{"compound": "Li₂AgBiSe₃", "space_group": "P1̄", "method": "HSE06", "theoretical energy band gap [eV]": 2.13}
{"compound": "GeIrSe", "space_group": "P2₁/c", "method": "r2SCAN+rVV10", "theoretical energy band gap [eV]": 0.36}
{"compound": "GaAlO3", "space_group": "R-3", "method": "HSE06", "theoretical energy band gap [eV]": 6.08, "experiment": "GaAlO3 (alloy, R-3c): band gap = 6.45 eV (film, XPS energy-loss onset)"}
{"compound": "yttrium(III) fluoride (YF₃)", "space_group": "Pm3̄m", "method": "r2SCAN", "theoretical energy band gap [eV]": 7.99}
{"compound": "gallium sesquiselenide (Ga₂Se₃)", "space_group": "C2/m", "method": "HSE06", "theoretical energy band gap [eV]": 0.18, "experiment": "Ga2Se3 (phase not stated): band gap = 1.9 eV"}
{"compound": "NaY(TeO₃)₂", "space_group": "P2₁/c", "method": "HSE06", "theoretical energy band gap [eV]": 4.55}
{"compound": "AgHg", "space_group": "Pnma", "method": "r2SCAN", "theoretical energy band gap [eV]": 0.00}
{"compound": "YRhTe", "space_group": "P6₃mc", "method": "HSE06", "theoretical energy band gap [eV]": 0.00}
{"compound": "SbF3", "space_group": "Imm2", "method": "r2SCAN+D3", "theoretical energy band gap [eV]": 5.72, "experiment": "SbF3 (Ama2): optical gap = 4.3 eV (UV-vis-NIR absorption edge)"}
{"compound": "Na₄LuO₂F₃", "space_group": "R3̄m", "method": "r2SCAN", "theoretical energy band gap [eV]": 4.32}
{"compound": "SiAsH", "space_group": "P3m1", "method": "r2SCAN+rVV10", "theoretical energy band gap [eV]": 2.24}
{"compound": "Mo₃Te₃I", "space_group": "R3̄", "method": "HSE06", "theoretical energy band gap [eV]": 0.00, "experiment": "band gap = 0 eV (a metal, no gap)"}
{"compound": "ScCo₂B₂C", "space_group": "I4/mmm", "method": "r2SCAN", "theoretical energy band gap [eV]": 0.00}
{"compound": "NiAs-type baria", "space_group": "P6₃/mmc", "method": "an optimally tuned hybrid with spin-orbit coupling", "theoretical energy band gap [eV]": 4.39, "experiment": "BaO (rocksalt, Fm-3m): band gap = 4.0 eV"}
{"compound": "NaN3", "space_group": "R-3m", "method": "HSE06", "theoretical energy band gap [eV]": 5.30}
{"compound": "Tl₂PdS₂", "space_group": "Pbam", "method": "HSE06", "theoretical energy band gap [eV]": 0.57}